Calculated properties

According to hybrid DFT (HSE06), baghdadite (Ca3ZrSi2O9) has an average volume per atom of 13.1 Å^3/atom. Measurements on it find a volume of 13.05 Å³/atom (diffraction).
At the r2SCAN0 level, dolomite CaMg(CO3)2 (space group R-3) shows an average volume per atom of 10.5 Å^3/atom. As measured, CaMg(CO3)2 (R-3) has a volume of 10.67 Å³/atom (297 K, diffraction).